## oxygen-deficient ferroelectric o-phase ZrO₂ (Pca2_1), uncompensated, O-site vacancy fraction 3.12%, (001) thin film biaxially strained by 0%, Zr₃₂O₆₂ simulation cell, single-domain state, x_1 along the long axis, x_3 along P measured from fluorite
r2SCAN+rVV10 results
clamped-ion piezoelectric coefficient e33: 0.67 C m⁻²
internal-strain term of e33: -2.70 C m⁻²
elastic stiffness coefficient C33, clamped-ion contribution: 403 GPa

## gas-phase reaction BH3(PH3) → BH3 + PH3
PBE0-D3(BJ) results
remark: this method missed its lab check
bond dissociation enthalpy, ΔH_298: 118.8 kJ mol⁻¹
entropy of reaction, ΔS_rxn (T = 298 K, P = 1 bar): 140 J/(mol K)

## amorphous In-Ga-Zn oxide (In:Ga:Zn = 5:1:6), O atom (bonded to 1 In and 3 Zn; 2.74 Å from the defect) at interstitial H (charge -1; as a hydroxyl; nearest metals Zn at 2.4 Å, Zn at 2.5 Å, Zn at 2.5 Å, Ga at 2.7 Å and In at 2.8 Å)
r²SCAN results
remark: not checked against measurements; a learned potential made the glass; it may ionize in a larger cell; metals trap two of the electrons, and in HSE06 such forms are almost never as stable as charge +1; includes a lasting rearrangement of the glass; without the cell's charged background, about 0.2 eV higher per unit of positive charge; with the core hole its sign may differ
initial-state O 1s core-level shift (CLS) from the mean O binding energy in the defect-free film: -0.10 eV
initial-state chemical shift of the O 1s XPS binding energy from the same atom's defect-free value: -0.19 eV

## amorphous InGaZnO₄ with a low mass density of 5.53 g cm⁻³, In atom (bonded to 6 O; to 5 O without the defect; 3.92 Å from the defect) at interstitial H (charge -1; as H on metal; nearest metals Zn at 1.6 Å, Zn at 1.7 Å, Zn at 2.5 Å, Zn at 2.9 Å and Zn at 3.1 Å)
LAK on r2SCAN geometries results
remark: such values missed their lab check, which had only other elements; a learned potential made the glass; usually not the lowest form at this charge; includes a lasting rearrangement of the glass; the sign means little, as η is near 1
C_Q (e²qQ/h) of ¹¹⁵In: -106 MHz

## ZrO₂:Ge in the polar orthorhombic phase at 12.5% cation substitution, the dopants filling adjacent (100) cation planes in turn, Zr₂₈Ge₄O₆₄ supercell, cell shape and volume relaxed to zero stress
HSE06 results
average clamped static dielectric constant: 24.7
static dielectric constant along the long a axis at fixed strain: 19.9
static dielectric tensor component ε22 at constant strain: 25.9
static dielectric constant along the polar c axis at fixed strain: 28.3

## Al(CH₃CH(CH₂)CH₃)Br₂/Al₃Ti(110) (Al-terminated)
r2SCAN+rVV10//rev-vdW-DF2 results
remark: the same calculation in rev-vdW-DF2 missed its lab check
surface binding energy of the adsorbate, Eb (negative if bound): -2.07 eV
formation energy relative to Al(s), HBr(g), CH₄(g) and H₂(g): -1.44 eV

## MoSi2-type Ni₂Ta
RPBE results
remark: the lattice has imaginary phonons at 295 K in one or more functionals
lattice parameter along the a axis: 3.196 Å
length of lattice vector c: 7.966 Å
expt.: a = 3.154, c = 7.905 Å (diffraction)

## peroxide defect (q = +2) formed by hole self-trapping in amorphous In-Ga oxide with In:Ga = 2:1, charge +2, as a peroxide ion, with O bonded to Ga at 1.92 Å, Ga at 2.19 Å, and O bonded to Ga at 2.00 Å, Ga at 2.01 Å
r²SCAN results
remark: a learned potential made the glass
d_O–O: 1.475 Å
highest harmonic wavenumber of the defect with the host atoms frozen: 891 cm⁻¹
mean QTAIM charge of those O atoms: -0.71 e

## zirconium monosilicide (space group Cmcm), 0.2 at.% Zr-rich
r2SCAN + transition-state theory with r2SCAN vibrations results
remark: this method missed its lab check on diffusion in compounds; a lower path may exist
diffusion activation energy Q of Zr along [010] for net transport, not tracer diffusion, at 300 °C: 4.47 eV
log10 of the mass-transport (non-tracer) diffusion coefficient of Zr along the b axis in cm²/s at 100 °C: -63.0
log10 of the mass-transport (non-tracer) diffusion coefficient of Zr along the b axis in cm²/s at 300 °C: -41.9
log10 of the mass-transport (non-tracer) diffusion coefficient of Zr along the b axis in cm²/s at 400 °C: -36.0
D0 of Zr for net transport (not tracer), ∥ b: 0.003 cm²/s
ΔV* for Zr diffusion ∥ b (net transport, not tracer): 0.78 atomic volumes

## H₃O⁺-assisted hydrolysis of ScF₂(H₂O)–OSc(OH)₂(H₂O) (a cluster mimicking Sc₂O₃) at the Sc–O bond in water, 1 M etchant, +3 explicit H2O, hydrolytic cleavage
ωB97M-V/C-PCM//B3LYP-D4 results
remark: this method missed its lab check; includes the metal's uptake of water; the metal may hold too few waters; forms with a further bridge, which can be much lower, were left out
free energy of the pre-reaction complex with respect to the isolated reactants at 25 °C: -134.5 kJ mol⁻¹
Gibbs free energy of activation for Sc–O bond cleavage at 25 °C relative to the separated reactants: -65.5 kJ mol⁻¹
ΔG(separated reactants → product complex) at 25 °C: -126.8 kJ mol⁻¹

## Mo monomer on a monolayer of Co strained pseudomorphically to Cu(111)
transition-state theory on RPBE with PBEsol's prefactor results
remark: not checked against measurements; the added element's arrangement is assumed
hopping rate per path in the easiest direction at 25 °C: 7.7e+06 s⁻¹
hopping rate per path in the easiest direction at 100 °C: 1.1e+08 s⁻¹
hopping rate per path in the easiest direction at 250 °C: 2.1e+09 s⁻¹
hopping rate per path in the easiest direction at 400 °C: 1.1e+10 s⁻¹

## t-phase (P42/nmc) HfO₂ with P dopants on 12.5% and compensating vacancies on 3.12% of the cation sublattice, σ = 0, single SQS configuration, Hf₂₇P₄O₆₄
r2SCAN+rVV10 results
remark: this method missed its lab check; the tetragonal cell is distorted, and is tetragonal only on average
energy relative to the monoclinic phase: -6.0 meV per formula unit

## amorphous Si₄₀C₄₄H₆₀ (SiC:H, [H] = 42 at.%), one CO molecule
r2SCAN+rVV10 results
remark: not checked against measurements; the glass is a bond-switching model; for the intact gas, which may also react with the glass; in some cells a lower path may be missing
gas permeation barrier, taken as the maximum insertion energy along the easiest path through the glass with respect to the free gas (median of 5 supercells): 1.73 eV
permeation barrier including zero-point energy, from the gas phase to the top of the easiest path through the glass (median over 5 cells): 1.79 eV
median diffusion activation energy ED (5 cells, maximum along the most favourable pathway through the glass, measured from the most stable site): 1.63 eV
ZPVE-corrected diffusion energy barrier (top of the easiest percolation path through the glass, lowest-energy site taken as zero, median over 5 cells): 1.63 eV

## gas-phase dissociative electron attachment e⁻ + ZnEt(tBu) → ZnEt⁻ + tBu
PBE0-D3(BJ)//ωB97X-D3(BJ) results
remark: not checked against measurements
thermodynamic threshold (T = 0 K): 1.59 eV

## Al₀.₂₅Ga₀.₇₅N/Si₃N₄ heterostructure formed on the polar surfaces of Al₀.₂₅Ga₀.₇₅N, N atom (bonded to 2 Si at 1.69 to 1.70 Å and 1 Ga at 1.92 Å; 1.1 Å into the amorphous Si3N4 from the interface at the metal face (0001) of Al0.25Ga0.75N) in a stack
HSE06 results
remark: one small model of the interface
IAO-derived net atomic charge q(N) in the ground state: -1.06 e

## antiferrodistortive strontium titanate, complex formed by a vacant O site and a vacant Ti site, charge -1, spin 1/2, on the O site with 4 Sr and 2 Ti at a mean 2.49 Å, about C1 symmetry, nucleus: O with 1 Ti at 2.00 Å and 4 Sr at 2.49 to 3.06 Å, with the most spin
HSE06 results
remark: this charge is never the stable one; some of the distortion may be the host's own
oxygen-17 hyperfine interaction tensor eigenvalue closest to zero: 76.3 MHz
intermediate-magnitude principal value of the ¹⁷O hyperfine tensor: 76.6 MHz
¹⁷O A-tensor eigenvalue of largest magnitude: -266 MHz
A_iso^core(¹⁷O): 99.0 MHz